Computed values

Calculations on Co1 In1 Pd4 in Pm with MACE-MPA-0 (machine-learned potential) yield a ΔE_f of -0.13 eV/atom.

With GFN1-xTB (tight binding), we obtain for BP in P63/mmc (+0.75% biaxial strain in the (0001) plane) a volume per atom of 17.2 Å3/atom. When unstrained BP (F-43m) is measured, the volume is 11.68 Å³/atom (diffraction).